Simulation summary

CuAu-ordered GaAlN2 (P-4m2) (-2% biaxial strain in the (001) plane) was studied in SCAN, where its computed lowest direct band-gap energy E_dir equals 3.399 eV.
Within PBE0@PBE, vacancy-ordered double perovskite rubidium hexabromostannate (Fm-3m) (ε_biax = -1.5% in the (110) plane) is found to have a computed lowest direct band-gap energy E_dir of 2.901 eV.
GaIn3S6 (R3) (uniaxial strain ∥ [11-20]: +1.5%) was studied in HSE06@PBE (remark: doubtful: the step to a band edge, which was taken from another method's bands, may not hold here), where its computed lowest direct band-gap energy E_dir equals 1.139 eV.
Within PBE0, Al3PAsSb (P3m1) (uniaxial strain ∥ [11-20]: -2%) is found to have a computed lowest direct band-gap energy E_dir of 1.820 eV.
Ti2LaNaS6 (Amm2) was studied in DFT (PBE), where its computed lowest direct band-gap energy E_dir equals 0.705 eV.
HfSeS (P-3m1) (ε_biax = +3% in the (0001) plane) was studied in PBEsol0, where its computed lowest direct band-gap energy E_dir equals 2.555 eV.
GeZnO2 (Cmmm) was studied in rSCAN, where its computed lowest direct band-gap energy E_dir equals 1.053 eV.
Experimentally, unstrained Ge2SSe (alloy, Pnma) has a smallest direct gap of 1.38 eV (polarised absorption and photoreflectance). Ge2SSe (P21/m) (uniaxial strain ∥ [100]: -0.8%) was studied in DFT (PBE), where its computed lowest direct band-gap energy E_dir equals 1.049 eV.
When unstrained LiBiO3 (Pccn) is measured, the optical gap is 1.8 eV (diffuse reflectance). lithium bismuthate (R-3c) (cell parameters taken from LiNbO3) was studied in HSE06@PBE, where its computed lowest direct band-gap energy E_dir equals 2.333 eV.
Within HSE06 hybrid DFT, BaNb2V2O11 (R-3m) is found to have a computed lowest direct band-gap energy E_dir of 3.494 eV.
Within HSE06@PBE, InGa3Al2P6 (R3) (+1% uniaxial strain along [1-100]) is found to have a computed lowest direct band-gap energy E_dir of 2.056 eV.
Within DFT (PBEsol), scandium disilicate (P21/m) (cell parameters taken from Y2Si2O7) is found to have a computed lowest direct band-gap energy E_dir of 4.237 eV.
Within DFT (PBE), TiZrHf2O8 (I-42m) (uniaxial strain ∥ [100]: +1.6%) is found to have a computed lowest direct band-gap energy E_dir of 3.440 eV.
Within DFT (PBEsol), WTiO5 (Pmn21) is found to have a computed lowest direct band-gap energy E_dir of 1.769 eV.
Within r²SCAN+D3(BJ), antimony telluride (C2/m) is found to have a computed lowest direct band-gap energy E_dir of 0.405 eV.
Within r2SCAN meta-GGA, In5CuS4Se4 (Cmm2) (uniaxial strain ∥ [010]: -4.5%) is found to have a computed lowest direct band-gap energy E_dir of 0.583 eV.
Within r2SCAN meta-GGA, Sn3HfO8 (I-42m) (under an applied pressure of 10 GPa) is found to have a computed lowest direct band-gap energy E_dir of 3.038 eV.
Within HSE06@PBE, Ba5Cl2Br8 (P4/n) is found to have a computed lowest direct band-gap energy E_dir of 5.621 eV.
Within HSE06@PBE, As4O3S3 (C2) is found to have a computed lowest direct band-gap energy E_dir of 3.252 eV.
Within DFT-LDA, Na3H6NbO7 (R3) is found to have a computed lowest direct band-gap energy E_dir of 4.577 eV.
Measurements on unstrained Si3N4 (P31c) find an optical gap of 5.6 eV (powder, diffuse reflectance edge). Within HSE06@PBE, alpha-silicon nitride (uniaxial strain ∥ [0001]: -2.4%) is found to have a computed lowest direct band-gap energy E_dir of 5.838 eV.
As measured, WSSe (alloy, P63/mmc) has an optical gap of 1.77 eV (1 layer, micro-photoluminescence peak). Within rev-vdW-DF2, 2H-WSSe is found to have a computed lowest direct band-gap energy E_dir of 1.673 eV.
Experiment gives unstrained MgF2 (P42/mnm) a band gap of 12.4 eV (reflectance). rutile-type magnesium fluoride (+1.6% biaxial strain in (001), no Poisson relaxation) was studied in GW (G0W0@PBE), where its computed lowest direct band-gap energy E_dir equals 10.91 eV.
In experiments on Zn0.8Mg0.2O (alloy, Fm-3m), the smallest direct gap is 4.73 eV (film, abstract says band gap). Zn4MgO5 (R-3m) (-1.5% biaxial strain in (0001), no Poisson relaxation) was studied in DFT (PBEsol), where its computed lowest direct band-gap energy E_dir equals 1.451 eV.